DFT results

BaMnTeO6 (space group P312)
functional: HSE06
calculated band gap: 4.2 eV

V3MoSe8 (space group Pm)
functional: HSE06
calculated band gap: 0.0 eV

ZrMoMn (space group Imma)
functional: r²SCAN
calculated band gap: 0.0 eV

ordered Cd0.25Zn0.75Al2S4 (space group R3m)
functional: HSE06
calculated band gap: 3.4 eV

Ca2V2O7 (space group C2/m)
functional: HSE06
calculated band gap: 4.8 eV
lab value: Ca2V2O7 (P-1): band gap 2.67 eV (powder, UV-visible absorption edge)

KMo2O2F9 (space group P2/c)
functional: HSE06
calculated band gap: 5.4 eV

Cu2NiSnSe4 (space group P1)
functional: HSE06
calculated band gap: 1.1 eV
lab value: Cu2NiSnSe4 (I-4): band gap 1.1 eV (powder, diffuse reflectance)

TlPuSe4 (space group P4/nbm)
functional: HSE06
calculated band gap: 1.6 eV

(H3O)2SiF6·2H2O (space group P21/c)
functional: HSE06
calculated band gap: 8.8 eV

C6H4F2 (space group P21/c)
functional: HSE06
calculated band gap: 5.0 eV

Gd2V2O7 (space group P-1)
functional: HSE06
calculated band gap: 2.7 eV

InO2H (space group Pnnm)
functional: r²SCAN
calculated band gap: 2.7 eV
lab value: InO2H (phase not stated): band gap 3.7 eV

CaGeN2 (space group I-42d)
functional: HSE06
calculated band gap: 4.0 eV

CsBiSe2 (space group R-3m)
functional: HSE06
calculated band gap: 1.7 eV

TaNb6Mo3 (space group P21/m)
functional: r²SCAN
calculated band gap: 0.0 eV

CsHg2MnBr8 (space group P-1)
functional: HSE06
calculated band gap: 1.2 eV

Na3Sc2PuS6 (space group C2/m)
functional: HSE06
calculated band gap: 2.4 eV

Hf2SbTe2 (space group P21/m)
functional: r2SCAN+rVV10
calculated band gap: 0.0 eV

CrGePO (space group P4/nmm)
functional: HSE06
calculated band gap: 0.0 eV

CsNp2O7 (space group P2/m)
functional: HSE06
calculated band gap: 2.2 eV

Ba2Zr2O5 (space group Imma)
functional: HSE06
calculated band gap: 0.0 eV

Fe4Ir2GaGe (space group P-4m2)
functional: r²SCAN
calculated band gap: 0.0 eV

Fr2RbAmCl6 (space group Fm-3m)
functional: r2SCAN+rVV10
calculated band gap: 0.7 eV

ThPd (space group Pnma)
functional: r²SCAN
calculated band gap: 0.0 eV

La2IrZn3Ga4 (space group P-4m2)
functional: r²SCAN
calculated band gap: 0.0 eV

CsCdAmTe3 (space group Cmcm)
functional: HSE06
calculated band gap: 0.3 eV

Li2BeGeO4 (space group I-4)
functional: HSE06
calculated band gap: 6.5 eV

Ca3Pa2PuN6 (space group C2/m)
functional: HSE06
calculated band gap: 0.0 eV

GaS (space group R-3m)
functional: GW (G₀W₀@r2SCAN)
calculated band gap: 2.9 eV
lab value: GaS (3-layer polytype, R-3m): band gap 2.55 eV (film, room-temperature photoluminescence)

C10H24BrN2NaO5 (space group C2)
functional: HSE06
calculated band gap: 6.4 eV

YbFe(OH)2Cl2 (space group Cm)
functional: HSE06
calculated band gap: 1.2 eV

BaCuScTe3 (space group Cmcm)
functional: HSE06
calculated band gap: 0.8 eV